## hexagonal La2O3 (space group P-3m1), vacancy of La next to a vacancy of O
DFT-HSE06 results
remark: the host may rearrange around v_La–v_O(+2); a lower state of v_La–v_O(+2) may be missing; shallow levels aren't counted
highest charge state in which the defect is stable: 2 e

## GeTeSe (space group P2₁/m, monoclinic)
r²SCAN+rVV10 results
exfoliation energy (E_exf): 24.8 meV/Å^2
E_exfoliation: 130 meV/atom
single-layer ionisation potential: 4.62 eV
electron affinity (EA) of a single layer: 4.45 eV

## NiCa₂N₂(101) slab (space group I4/mmm, tetragonal), top layer Ca, then N, from the bulk band edges
DFT-HSE06 results
ionization potential (IP): 3.0 eV

## GaAs, interstitial Cl (Clᵢ) diffusion, zinc-blende, q=-1
RPA+ on HSE06's orbitals results
remark: not checked against measurements
barrier to long-range migration in 3D: 0.84 eV

## ZrCuSi (space group Pnma), (101) surface, ending in Zr2Si over Cu
DFT-r2SCAN results
surface formation energy: 2.0 J m-2

## α-Si₃N₄, interstitial P atom (Pᵢ), at the chemical potential limit most favorable to the defect
r²SCAN with HSE06 band edges results
remark: further charges may be stable
charge-state -3 formation energy (EF at the VB maximum): 18.71 eV

## Ti₃Mg₂O₈ (space group P6₃mc, hexagonal), neutral O-site vacancy (V(O)), O-rich growth conditions, 6c site at fractional coordinates (0.16, 0.84, 0.27)
DFT-r2SCAN results
energy of formation: 5.4 eV

## Ba4In2Te2Se5 (space group P4/mbm), Ni on In's site
r²SCAN+rVV10 with HSE06 band edges results
PL FWHM (300 K, electron capture, initial charge 0): 0.35 eV

## Ti₄Bi₂O₁₁ (space group C2/m, monoclinic)
DFT-r2SCAN results
mean atomic volume: 12 Å³/atom
measured: volume = 12.24 Å³/atom (diffraction)

## NpSi(001) slab (space group Cmcm, orthorhombic), top layer Si, then 2 Np
DFT-r2SCAN results
tensile surface stress τ averaged over in-plane directions: 0.8 N/m

## UCu2Si2 (space group I4/mmm), (001) surface, ending in Si over U
DFT-r2SCAN results
E_vac − EF: 4.7 eV

## WZrBaO₆ (space group P-31c, trigonal), O vacancy diffusion, ion charge: -2, path: the easiest
r²SCAN on a learned potential's paths results
E_mig: 1.09 eV

## monoclinic ZnAs₂
r²SCAN with HSE06 band edges results
p-type pinning level above the valence band edge: -0.79 eV
n-type Fermi-level limit below the conduction band edge: -0.42 eV

## Zn₂SrAs₂ (space group P-3m1, trigonal), Li at the Sr position (Li(Sr)), at the chemical potential limit most favorable to the defect
r²SCAN with HSE06 band edges results
charge-state 0 formation energy (EF at the VB maximum): 0.44 eV
charge-state -1 formation energy (EF at the VB maximum): 0.46 eV

## ZrHfO₄ (space group Pc, monoclinic), Mg at the Hf position paired with Y at the Hf position (Mg(Hf)–Y(Hf)), atomically ordered alloy
DFT-HSE06 results
remark: the host may rearrange around Mg_Hf–Y_Hf(+1); Mg_Hf–Y_Hf can rearrange into a lower defect; another spin is within 0.1 eV
magnetic moment (q = +1): 2 Bohr magnetons

## B3 AlP, C at the P position (C(P)), at the chemical potential limit most favorable to the defect
r²SCAN with HSE06 band edges results
ΔHf (EF = E_VBM + Eg/2): 1.22 eV

## Tl₂TeOF₄ (space group Cmcm, orthorhombic)
DFT-HSE06 results
computed electronic band gap of a single layer: 5.27 eV

## SiO2 (space group Ibam), (010) surface, ending in O over Si, from the bulk band edges
DFT-HSE06 results
electron affinity (EA): 2.7 eV
measured: SiO2 (amorphous): electron affinity = 0.9 eV (300 K, approximate)

## CdAg₂SiS₄ (space group Pmn2₁, orthorhombic), (Ag_Cd + Cd_Ag) defect complex, charge: 0
DFT-r2SCAN results
formation energy of a pair of neighbouring anti-site defects: 0.22 eV

## HfTlRbSe₃ (space group P2₁/m, monoclinic)
r²SCAN+rVV10 results
electron affinity (EA) of a single layer: 3.19 eV
layer thickness between outermost atomic planes: 10.29 angstrom
d_interlayer (bulk): 10.43 angstrom
closest interlayer contact distance: 3.60 angstrom

## VSeS (space group P3m1, trigonal)
r²SCAN+rVV10 results
net moment μ_net of the free-standing layer: 1.05 μB per formula unit
layer thickness between outermost atomic planes: 2.96 angstrom
layer strain upon isolation from the bulk: -0.3 %
d_interlayer (bulk): 5.95 angstrom
closest interlayer contact distance: 3.57 angstrom

## MgTe2O5 (space group Pbcn), F on O's site, site 8d at 0.19 0.21 0.18
r²SCAN with HSE06 band edges results
trap level Et − Ev (+/−): 1.94 eV
trap depth Ec − Et (+/−): 1.42 eV

## Rh₂BaSi₉ (space group C2/c, monoclinic), small electron polaron
DFT-r2SCAN results
remark: no self-trapped carrier was found
EST: 0.00 eV

## monoclinic ZrO₂ (space group P2₁/c, monoclinic), Cl at the O position paired with an interstitial H atom (Cl(O)–Hᵢ)
DFT-HSE06 results
remark: shallow levels aren't counted
highest charge state in which the defect is stable: 4 e
lowest stable charge state q_min: -1 e

## HfAg₂Te₃(20-1) slab (space group C2/m, monoclinic), top layer Te, then Te and HfTe, from the bulk band edges
DFT-HSE06 results
ionization potential (IP): 5.3 eV

## SrN₂(101) slab (space group I4/mmm, tetragonal), top layer N, then N
DFT-r2SCAN results
E_vac − EF: 3.7 eV

## AlCaSiN₃(100) slab (space group P2₁, monoclinic), top layer AlN, then Ca, from the bulk band edges
DFT-HSE06 results
electron affinity (EA): -0.4 eV

## δ-Al₃Pd₂ (space group P-3m1, trigonal), neutral Pd-site vacancy (V(Pd)), Pd-rich growth conditions
DFT-r2SCAN results
unrelaxed formation energy E_f: 2.94 eV
change in total magnetization: 0.0 Bohr magnetons

## α-ZnP2 (space group P43212), (103) surface, ending in P over Zn
DFT-r2SCAN results
outward displacement of the outermost P atoms relative to the slab centre: 0.24 angstrom

## TiCu₂Te₃ (space group C2/m, monoclinic), Te-site vacancy (V(Te)), 4i site at (0.42, 0, 0.64), under the growth conditions most favorable for the defect
r²SCAN with HSE06 band edges results
remark: further charges may be stable
charge-state +2 formation energy (EF at the VB maximum): 1.89 eV
charge-state +1 formation energy (EF at the VB maximum): 1.87 eV

## Ba2CaCu2HgO6 (space group P4/mmm), (103) surface, ending in O over O and Ba, from the bulk band edges
DFT-r2SCAN results
ionization potential (IP): 4.0 eV

## Cr₅B₃(001) slab (space group I4/mcm, tetragonal), top layer 2 Cr, then CrB₂
DFT-r2SCAN results
E_vac − EF: 4.3 eV
measured: Cr5B3 (I4/mcm): work function = 2.72 eV (thermionic emission)